Calculated properties

Calculations on Cu2In2Sb in #164 with DFT-r2SCAN yield a formation enthalpy of 0.10 eV atom⁻¹. With rSCAN, we obtain for ZnIn2SnP4 in #121 a calculated electronic band gap of 1.06 eV. Calculations on TeO2 in #26 with v2-sregTM yield a calculated minimum vertical band gap of 3.577 eV. In experiments on TeO2 (alpha-TeO2 (paratellurite), P41212), the smallest direct gap is 3.79 eV (powder, diffuse reflectance spectroscopy). With DFT-r2SCAN, we obtain for Sn2TaNbO7 in #8 a mean high-frequency relative permittivity of 5.672 and a direction-averaged n(0) of 2.382. With DFT-HSE06, we obtain for La3Zn2Ga in #123 (under biaxial strain of -1.5% in the (100) plane) a calculated electronic band gap of 0.00 eV. With PET-OMAD-S (machine-learned potential), we obtain for SiGe in #24 (remark: without LO-TO splitting) a highest optical phonon frequency at Γ of 470 1/cm. In experiments on Si0.5Ge0.5 (diamond-type random alloy, Fd-3m), the highest zone-centre phonon is 490 cm⁻¹ (film, 300 K, Raman scattering). Calculations on YSc2Al3N6 in #164 with PET-OMat-S (machine-learned potential) yield a lowest q = 0 optical phonon frequency ν_opt (minus sign if imaginary) of 105.3 1/cm, an average lattice thermal conductivity at room temperature of 8.184 W/mK, a lattice contribution to the thermal conductivity normal to the c axis at room temperature of 8.521 W/mK, a κL,c(300 K) of 7.511 W/mK and a Tr(κL)/3 at room temperature with zero isotopic mass variance of 8.185 W/mK. With MACE-MPA-0 (machine-learned potential), we obtain for MgScCu in #189 (remark: without LO-TO splitting) a highest optical phonon frequency at Γ of 271 1/cm. Calculations on Li2PbS3 in Imm2 with PET-MAD-S 1.6 (machine-learned potential) yield a lowest q = 0 optical phonon frequency ν_opt (minus sign if imaginary) of 82.96 1/cm, an average lattice thermal conductivity at room temperature of 8.495 W/mK and a Tr(κL)/3 at room temperature with zero isotopic mass variance of 8.613 W/mK. Calculations on Nb4W in #87 ((001) plane strained biaxially by +1.5%, remaining dimensions unchanged) with DFT-PBEsol yield an electronic DOS in a window of about ±0.2 eV centered on the Fermi energy of 1.178 states/eV per atom, a strain energy Es of 10.61 meV/atom and an average in-plane stress (tensile positive) of 6.310 GPa. Calculations on TaWSe2Te2 in #156 (under biaxial strain of -0.5% in the (0001) plane) with r2SCAN+rVV10 yield a V/N of 23.8 A^3/atom. With r2SCAN50, we obtain for Rb2ThAu2Te4 in #12 (using the K2ThAu2Te4 cell parameters) a calculated electronic band gap of 3.21 eV.